| Crystal | Space group | System | lab value | Theory | Result |
|---|---|---|---|---|---|
| Li3TaO4 | C2/m | - | Li3TaO4 (alloy, Fm-3m): smallest direct gap = 4.95 eV (diffuse reflectance) | HISS | calculated min. direct gap 5.273 eV |
| orthorhombic LaGeNO2 | Imma | - | - | HSE06 | calculated min. direct gap 2.242 eV; mh* (harmonic average over directions) 0.804 m0 |
| orthorhombic Ga2NP | Pmc21 | - | - | HLE17 | calculated min. direct gap 0.706 eV |
| tetragonal ZnO | P42/mnm | - | ZnO (adamantine, P63mc): band gap = 3.3 eV (300 K) | DD-PBE0 | calculated min. direct gap 2.550 eV |
| galena (PbS) | Fm-3m | +3% uniaxial strain along [110] | unstrained PbS (rocksalt, Fm-3m): smallest direct gap = 0.41 eV (300 K) | r2SCAN | calculated min. direct gap 0.619 eV |
| In6P2AsSb3 | P3m1 | - | - | r2SCAN0 | calculated min. direct gap 0.372 eV |
| monoclinic Al2SSe2 | Cm | on the lattice of Ga2SSe2 | - | HSEsol | calculated min. direct gap 2.181 eV |
| Na6OSe2 | P-3m1 | on the lattice of Na6OTe2 | - | SCAN+rVV10 | calculated min. direct gap 1.635 eV |